{"formula": "SrHg", "sg": "Pm-3m", "xc": "PBEsol", "cell volume per atom [Å³ per atom]": 30.2, "lab value": "volume 30.16 Å³/atom (diffraction)"}
{"formula": "Hf2RuPd", "sg": "P4/mmm, tetragonal", "xc": "HSE06", "remark": "doubtful: it includes the strain energy of another functional's geometry", "E_form [eV atom⁻¹]": -0.81}
{"formula": "Zr2SSe2Te", "sg": "P3m1", "xc": "rVV10", "cell volume per atom [Å³ per atom]": 26.9}
{"formula": "Sr4GeTeI2", "sg": "P2/m, monoclinic", "case": "+3% uniaxial deformation along [100]", "xc": "PBEsol", "remark": "without LO-TO splitting", "highest Γ-point phonon frequency [cm⁻¹]": 159}
{"formula": "BaRh2Cd", "sg": "R-3m", "xc": "rMS-RPBEl", "density of electronic states g(E) within roughly 0.2 eV on either side of the Fermi level [states/eV per atom]": 0.655}
{"formula": "ZrNi2Si2", "sg": "I4/mmm", "xc": "mBEEF", "calculated energy band gap [eV]": 0.00}
{"formula": "Fe3N2", "sg": "I4/mmm", "case": "+1.5% uniaxial strain along [100]", "xc": "HSE06", "remark": "not the ground state", "calculated energy band gap [eV]": 0.00}
{"formula": "MgVO3", "sg": "Cmcm, orthorhombic", "case": "-1% uniaxial deformation along [001]", "xc": "PET-OMat-S+D3(BJ) (machine-learned potential)", "total energy per atom referenced to zero strain [meV per atom]": 0.882, "uniaxial tensile stress (negative in compression) [GPa]": -1.965}